DFT results

MVS predicts that Sn2Cd2Se3Te (space group Pm) has a theoretical electronic band gap of 0.00 eV. r2SCAN gives Ti2NbSb (space group No. 40) a ΔEf of -0.41 eV/atom. HISS gives Ag2HgO4 (space group No. 88) a theoretical electronic band gap of 2.44 eV. r²SCAN+SOC gives LiAsF6 (space group No. 225) a volume of 13.2 Å3/atom. HISS gives VCuSe2 (space group P63mc) (remark: doubtful: the run may have ended in a false, metastable or unconverged electronic or spin state) a volume of 17.6 Å3/atom. r²SCAN+D3(BJ)-ATM predicts that RbAlSbH (space group No. 156) has a volume of 26.3 Å3/atom. PBEsol predicts that ScTiP2 (space group No. 166) has a density of electronic states g(E) within roughly 0.2 eV on either side of the Fermi level of 0.501 states/eV per atom, an average band velocity magnitude at EF of 4.430 10⁵ m/s, a polycrystalline shear modulus in the Voigt-Reuss-Hill approximation of 76.78 GPa, a Hill Young's modulus EH of 191.2 GPa, a C11 of 221.8 GPa and a C12 of 62.22 GPa. optB86b-vdW gives TiPd2Zn (space group No. 123) a density of electronic states g(E) within roughly 0.2 eV on either side of the Fermi level of 0.948 states/eV per atom and an average band velocity magnitude at EF of 2.662 10⁵ m/s. PET-OMat-S (machine-learned potential) gives Sc2HfZnN (space group No. 123) a lowest zone-centre optic mode frequency (negative when imaginary) of 113.5 cm⁻¹. TPSSh predicts that ordered Al1.5Ga0.5Te3 (space group No. 1) (remark: doubtful: it includes the strain energy of another functional's geometry) has an energy of mixing ΔE_mix (reference states: Al2Te3 and Ga2Te3, both in space group Imm2) of 0.372 meV per atom. MVS predicts that In2AsPSe8 (space group No. 1) has a conduction-band effective mass of 0.52 m_0. PBEsol gives CaCuAsN (space group P4/nmm) a density of electronic states g(E) within roughly 0.2 eV on either side of the Fermi level of 0.201 states/eV per atom, a polycrystalline shear modulus in the Voigt-Reuss-Hill approximation of 44.22 GPa, a Hill Young's modulus EH of 114.7 GPa, a C11 of 137.9 GPa, a C12 of 56.33 GPa and a C13 of 66.99 GPa. HSE06 gives HfCuAl2 (space group No. 123) a ΔEf of -0.38 eV/atom. PBEsol predicts that Mg3BeS4 (space group R-3m) has a polycrystalline shear modulus in the Voigt-Reuss-Hill approximation of 42.17 GPa, a Hill Young's modulus EH of 108.6 GPa, a C11 of 136.2 GPa, a C12 of 72.90 GPa and a C13 of 43.91 GPa. optB88-vdW+SOC gives VRuAuZn (space group No. 216) a net spin moment of 0.31 μB per atom. r2SCAN predicts that ordered Mg0.4Zn0.6S0.2Se0.8 (space group No. 160) has a lowest zone-centre optic mode frequency (negative when imaginary) of 37.42 cm⁻¹, an orientationally averaged electronic relative permittivity εr,∞ of 5.293, an orientationally averaged refractive index in the long-wavelength limit of 2.301 and a linear birefringence (e-ray index minus o-ray index) of -0.043. MACE-MPA-0+D3(BJ) (machine-learned potential) gives ScHfTaO6 (space group No. 102) (remark: without LO-TO splitting) a highest phonon wavenumber at q = 0 (without LO–TO splitting) of 812 cm⁻¹. In the lab, unstrained Nb (Im-3m) shows a volume of 18.07 Å³/atom (diffraction). WC predicts that omega-Nb (space group P6/mmm) (-1.5% uniaxial strain along [1-100]) has a volume of 17.8 Å3/atom. LAK predicts that ordered BiAl0.5Ga0.5O3 (space group No. 8) (remark: doubtful: it includes the strain energy of another functional's geometry) has a ΔEf of -2.04 eV/atom. PET-MAD-S 1.6 (machine-learned potential) predicts that stannite Cu2CdSnS4 (space group I-42m) (at 3 GPa) (remark: without LO-TO splitting) has a highest phonon wavenumber at q = 0 (without LO–TO splitting) of 351 cm⁻¹. AM05 predicts that LiAlS2 (space group No. 122) has a theoretical electronic band gap of 3.55 eV. PBEsol gives Ag3VS3Se (space group R3m) a C13 of 23.22 GPa, a C33 of 36.34 GPa, a C44 of 16.07 GPa, a polycrystalline Poisson's ratio ν (Hill average) of 0.322, an aggregate compressional wave velocity VP of 3.173 km s⁻¹ and an isotropic aggregate VS of 1.625 km s⁻¹. HSE06 predicts that Na2LiZr3Rh3Sn3 (space group No. 44) has a theoretical electronic band gap of 1.61 eV. SevenNet-l3i5 (machine-learned potential) predicts that Cd8Al (space group No. 139) has a volume of 22.2 Å3/atom. PET-OMat-S (machine-learned potential) gives half-Heusler HfIrAs (space group F-43m) a polycrystalline shear modulus in the Voigt-Reuss-Hill approximation of 56.53 GPa, a Hill Young's modulus EH of 152.9 GPa, a C11 of 229.3 GPa, a C12 of 144.3 GPa, a C44 of 68.43 GPa and a polycrystalline Poisson's ratio ν (Hill average) of 0.352. PBEsol gives ordered Hf0.5Zr2.5As4 (space group No. 82) a ΔEf of -0.98 eV/atom. LDA predicts that CrGeS2 (space group No. 166) (remark: not the ground state) has a net spin moment of 0.68 μB per atom. PBEsol predicts that Pt5Ga (space group No. 189) has a C33 of 339.0 GPa, a C44 of 35.95 GPa, a polycrystalline Poisson's ratio ν (Hill average) of 0.410, an aggregate compressional wave velocity VP of 4.072 km s⁻¹, an isotropic aggregate VS of 1.589 km s⁻¹ and a θD from the mean sound velocity of 217.8 K. PBEsol predicts that Sc6CoO12 (space group No. 148) has a lowest zone-centre optic mode frequency (negative when imaginary) of 112.6 cm⁻¹. r2SCAN gives NbB4 (space group No. 194) a ρab (phonon-limited, 300 K) of 35.30 μΩ-cm, an e-ph resistivity at room temperature (I ∥ c) of 8.458 μΩ-cm, an electron-phonon mass enhancement parameter λ of 0.502 and a mean free path le of conduction electrons at room temperature of 6.926 nm. PET-OMAD-S (machine-learned potential) gives Mg2ScPd3 (space group No. 123) (-1.5% [110] uniaxial strain) a lowest zone-centre optic mode frequency (negative when imaginary) of 86.62 cm⁻¹. OFR2 gives VNi5 (space group No. 12) (+0.5% [001] uniaxial strain) a theoretical electronic band gap of 0.00 eV.